Experiment gives ZnAl2O4 (Fd-3m) a C44 of 139 GPa (spinel, single crystal, 298 K, Brillouin scattering). Calculations on gahnite (ZnAl2O4) with LAK yield a C33 of 305 GPa, a C44 of 149 GPa and a C66 of 149 GPa.

Experimentally, EuGa2Se4 (Fddd) has a volume of 26.18 Å³/atom (diffraction). With DFT-HSE06, we obtain for EuGa2Se4 [Fddd, orthorhombic] a V/N of 27 A^3/atom.

When LaFeO3 (Pnma) is measured, the saturation moment per atom is 0.0088 μB (orthorhombic perovskite, single crystal, in a saturating field, weak ferromagnetic moment of canted antiferromagnet). Calculations on orthorhombic LaFeO3 [Pnma] with r2SCAN+D4 (remark: in its own antiferromagnetic order) yield a magnetization M of 0.0 μB per atom.

When Ba2BiFeS5 (Pnma) is measured, the band gap is 1.28 eV (orthorhombic Pnma, powder, UV-vis-NIR absorption). Calculations on Ba2BiFeS5 [Pnma, orthorhombic] with DFT-HSE06 yield a theoretical band-gap energy of 2.3 eV.

Calculations on Li2MoO3(TeO3) [P2_1/c, monoclinic] with r2SCAN+rVV10, corrected for spin-orbit coupling yield an E_f of -2.0 eV/atom.

Measurements on MoI2 (Cmce) find a volume of 34.64 Å³/atom (diffraction). With r2SCAN-L, we obtain for MoI2 [Cmce, orthorhombic] a V/N of 38 A^3/atom.

Calculations on potassium blue bronze (K3Mo10O30) with SCAN yield an E_f of -2.2 eV/atom.

Calculations on filled skutterudite CeFe4P12 [Im-3] with revPBE+D3 yield a magnetization M of 0.0 μB per atom.

In the lab, CdCO3 (R-3c) shows a volume of 11.39 Å³/atom (diffraction). With revPBE, we obtain for otavite (CdCO3) [R-3c, rhombohedral] a V/N of 12 A^3/atom.

Experimentally, LaBr3 (P63/m) has a band gap of 5.9 eV. With DFT-PBE, we obtain for hexagonal LaBr3 [P6_3/m, hexagonal] a theoretical band-gap energy of 3.0 eV.

Experimentally, Ba4Ge3S9Cl2 (P63) has a band gap of 2.91 eV (hexagonal). Calculations on Ba4Ge3S9Cl2 [P6_3, hexagonal] with DFT-PBEsol yield a theoretical minimum direct band gap of 2.54 eV.

As measured, YAlO3 (P63/mmc) has a volume of 12.34 Å³/atom (diffraction). Calculations on hexagonal YAlO3 with rev-vdW-DF2 yield a V/N of 12 A^3/atom.

Experiment gives Ni (Fm-3m) a longitudinal speed of sound of 6040 m/s, or 6.04 km/s (298 K), a transverse speed of sound of 3 km/s (approximate) and a Debye temperature of 450 K (fcc). With vdW-DF-cx, we obtain for Ni a longitudinal wave velocity v_l of 6.23 km s⁻¹, a S-wave velocity V_S of 3.37 km s⁻¹ and a Debye temperature T_D of 506 K.

With r2SCAN+rVV10, we obtain for C15 HfV2 [Fd-3m, cubic] a magnetization M of 0.1 μB per atom.

Calculations on LuAg2 [I4/mmm, tetragonal] with PBE0 yield an E_f of -0.3 eV/atom.

Experiment gives Zr3Al (Pm-3m) a volume of 21.18 Å³/atom (diffraction). With optB88-vdW, we obtain for Zr3Al [Pm-3m] a V/N of 21 A^3/atom.

With DFT-HSE06, we obtain for rhombohedral Sb2Te3 (remark: the highest polar mode's) an ω_TO(Γ) of 165 1/cm.

Calculations on Li2In2GeS6 [Cc, monoclinic] with rVV10 yield an E_f of -0.8 eV/atom.

When TiAu (P4/nmm) is measured, a = 3.335, c = 6.028 Å. With DFT (LDA), we obtain for B11 TiAu a length of lattice vector a of 3.280 Å and a c of 5.942 Å.

With BLYP, we obtain for ScCu2 [I4/mmm, tetragonal] an E_f of -0.3 eV/atom.

As measured, LiCoO2 (R-3m) has a highest zone-centre phonon of 595 cm⁻¹ (rhombohedral layered, Raman spectroscopy). With HSE06+D3, we obtain for layered LiCoO2 [R-3m] (remark: without LO-TO splitting) a highest-frequency Γ mode without LO–TO splitting of 646 1/cm.

With vdW-DF3-opt2, we obtain for wurtzite CuH a shear modulus of a randomly oriented polycrystal of 32.9 GPa, an E (polycrystalline average) of 89.9 GPa, an isotropic Poisson ratio ν of 0.366, a C11 of 157 GPa, a C12 of 91.9 GPa and a C13 of 89.4 GPa.

In experiments on K2ZnSn2Se6 (P4/ncc), the volume is 29.55 Å³/atom (293 K, diffraction). With DFT-r2SCAN, we obtain for K2ZnSn2Se6 [P4/ncc, tetragonal] a V/N of 31 A^3/atom.

Calculations on rhombohedral CsGeCl3 with MS2 yield a length of lattice vector a of 7.697 Å and a c of 9.459 Å.

Calculations on CaBi2 [Cmcm, orthorhombic] with OFR2 yield an E_f of -0.6 eV/atom.

Measurements on HfZn2 (Fd-3m) find a Debye temperature of 289 K (cubic Laves, MgCu2 type, calorimetric, low-temperature heat capacity). With RPBE, we obtain for cubic Laves phase HfZn2 a longitudinal wave velocity v_l of 4.23 km s⁻¹, a S-wave velocity V_S of 2.41 km s⁻¹ and a Debye temperature T_D of 310 K.

When As2Te3 (C2/m) is measured, the volume is 28.47 Å³/atom (diffraction). With DFT-PBE, we obtain for monoclinic As2Te3 a V/N of 31 A^3/atom.

When Ca5(PO4)3F (P63/m) is measured, the shear modulus is 46.6 GPa (fluorapatite, isotropic polycrystal average), the Young's modulus is 120 GPa (fluorapatite, mineral, ultrasonic), the Poisson's ratio is 0.27 (fluorapatite, isotropic polycrystal average), the C11 is 152 GPa (ultrasonic), the C12 is 44.5 GPa (fluorapatite, sonic velocity) and the C13 is 57.5 GPa (fluorapatite, sonic velocity). Calculations on fluorapatite (Ca5(PO4)3F) with MS2 yield a shear modulus of a randomly oriented polycrystal of 44.2 GPa, an E (polycrystalline average) of 114 GPa, an isotropic Poisson ratio ν of 0.292, a C11 of 149 GPa, a C12 of 46.2 GPa and a C13 of 64.9 GPa.

With DFT-r2SCAN, we obtain for L21 Ru2HfSn an E_f of -0.7 eV/atom.

When Bi2O3 (P21/c) is measured, the volume is 16.51 Å³/atom (diffraction). Calculations on α-Bi2O3 [P21/c] with DFT-PBEsol yield a V/N of 16 A^3/atom.

Calculations on B2 CoAl [Pm-3m] with r2SCAN0 (remark: in its own antiferromagnetic order) yield a magnetization M of 0.0 μB per atom.

Measurements on Tl2Cu2SnS4 (Ibam) find a band gap of 1.4 eV (powder). Calculations on Tl2Cu2SnS4 [Ibam, orthorhombic] (structure relaxed at the r²SCAN level) with DD-r2SCANH (remark: without spin–orbit coupling, which may invert its bands) yield a theoretical band-gap energy of 1.0 eV.